Simulation summary

As1 Be1 H1 in Pmc2₁, #26; DFT-r2SCAN; mean atomic volume 13.0 Å^3/atom
Cu1 Mg3 Zn8 in R3m, #160; DFT-r2SCAN; mean atomic volume 15.3 Å^3/atom
Al2 Nd2 O7 Sr1 in I4/mmm, #139; DFT-r2SCAN; mean atomic volume 11.7 Å^3/atom
Rb2PdI2Br4 in I4/mmm; r2SCAN+rVV10; mean atomic volume 33.4 Å^3/atom; vs measured: volume 35.45 Å³/atom (diffraction)
Au1 Pd1 Sc1 Zr1 in F-43m, #216; DFT-r2SCAN; mean atomic volume 19.0 Å^3/atom
CHAgO2 in Pccn; r2SCAN+rVV10; mean atomic volume 11.4 Å^3/atom
Ga6 Ir7 Y4 in Im-3m, #229; DFT-r2SCAN; mean atomic volume 17.2 Å^3/atom
Br1 Cd1 F1 in P2₁/m, #11; r2SCAN+rVV10; mean atomic volume 22.5 Å^3/atom